Simulation summary

Formula	Symmetry	Case	Theory	Remark	Result	experiment
Mg₃B₅C	#38	+2.4% (010) biaxial strain, out-of-plane dimension fixed	PET-OMAD-S (machine-learned potential)	-	strain energy E_s 12.24 meV/atom; mean in-plane stress σ_∥ (positive = tensile) 8.547 GPa	-
Sb₂Te₃	#166	-	r²SCAN+rVV10	-	computed bandgap 0.00 eV	band gap = 0.3 eV (rhombohedral)
ScInN₂	#156	-	PBE	-	V/N 12.2 Å3/atom	-
tetragonal SiS2	I-42d	+1.5% biaxial strain in the (001) plane	LDA	-	lowest q = 0 optical phonon frequency ν_opt (minus sign if imaginary) 117.7 cm⁻¹; mean clamped-ion dielectric constant 5.698; direction-averaged n(0) 2.387; birefringence Δn (n_e − n_o) 0.011	-
TiReS₂Se₂	-	two-dimensional (2D) nanosheet	rSCAN	doubtful	WF 5.92 eV	-
rhombohedral perovskite KNbO₃	-	biaxial ε_∥ = +1%, (0001) plane	GW (G0W0 from PBEsol)	-	computed bandgap 4.24 eV	-
MnFe3B4	Pm	-1% biaxial strain in the (001) plane	r2SCAN	-	density of electronic states g(E) within roughly 0.2 eV on either side of the Fermi level 0.528 states/eV per atom; spin polarization P close to the Fermi level -27.83 %; largest atomic spin magnetic moment 2.229 μ_B	-
NiCu₇	#225	biaxial ε_∥ = +2%, (001) plane	PBEsol	-	V/N 11.3 Å3/atom	-
ScB₂N₃	#42	fixed AlB₂N₃ cell	LAK	doubtful	reciprocal of the direction-averaged inverse hole effective mass 1.707 m0	-
SiGeO4	P1	at 4 GPa	r2SCAN	-	V/N 13.9 Å3/atom	-
K₁₄MnNiO₉	#143	-	PBE+U	-	lattice parameter along the a axis 7.549 Å; lattice parameter c 10.72 Å	-
MoSSe	#164	-	GFN1-xTB (tight binding)	doubtful: it relaxed to a cell whose proportions differ from the given one's by over 8%	total-energy difference E − E(ordered P3m1) -11.18 meV/atom	-
BaSe₃	#113	+2.25% (001) biaxial strain, out-of-plane dimension fixed	r2SCAN	-	average distance from each atom to its closest neighbor 2.648 Å; minimum first-shell distance around Ba 3.428 Å; first-shell Ba bond distance (max.) 4.280 Å	-
Li₂TaNbO₆	#148	-	PBE	-	elastic stiffness constant C13 97.88 GPa; elastic stiffness constant C33 275.5 GPa; elastic stiffness constant C44 110.9 GPa; isotropic Poisson ratio (VRH) 0.220; v_L (polycrystal) 6.840 km s⁻¹; polycrystalline shear wave velocity 4.097 km s⁻¹	-
CoI2	P4/mmm	-	PBE+D3(BJ)	not the ground state; doubtful	ρ_calc 4.829 g cm⁻³; lattice parameter c 4.036 Å	CoI2 (β): density = 5.45 g/cm³ (298 K)
InGaAl₂O₆	#8	uniaxial [100] strain of -0.5%	PBE	-	V/N 11.6 Å3/atom	-
WZ GaAs	-	-	GFN1-xTB (tight binding)	-	V/N 24.1 Å3/atom	GaAs (F-43m): volume = 22.59 Å³/atom (diffraction)
LaYAl₂O₆	#155	uniaxial [0001] strain of +2.4%	revPBE	-	reciprocal of the direction-averaged inverse hole effective mass 1.642 m0	-
CaF2-type PtGa₂	-	-	MACE-MPA-0 (machine-learned potential)	-	lowest q = 0 optical phonon frequency ν_opt (minus sign if imaginary) 145.6 cm⁻¹	-
Sb₂As₂Se₃Te₃	#6	-	LDA	doubtful: it includes the strain energy of another functional's geometry	formation energy -0.06 eV atom⁻¹	-
Li₂S₃	#36	-	PBEsol	-	V/N 18.1 Å3/atom	-
HfSi₂N₄	#6	-	PBEsol	-	ρ_calc 5.650 g cm⁻³; average distance from each atom to its closest neighbor 1.777 Å; lattice parameter along the a axis 7.803 Å; lattice constant b 3.057 Å; lattice parameter c 7.895 Å; β angle of the conventional unit cell 114.9 °	-
HfZr₃O₈	#21	biaxial ε_∥ = +1.5%, (100) plane	HSE06@PBE	-	computed direct gap E_g,dir 6.165 eV	-
Cu3Au-type Ag₃Au	-	-	optB88-vdW	-	density of electronic states g(E) within roughly 0.2 eV on either side of the Fermi level 0.279 states/eV per atom	-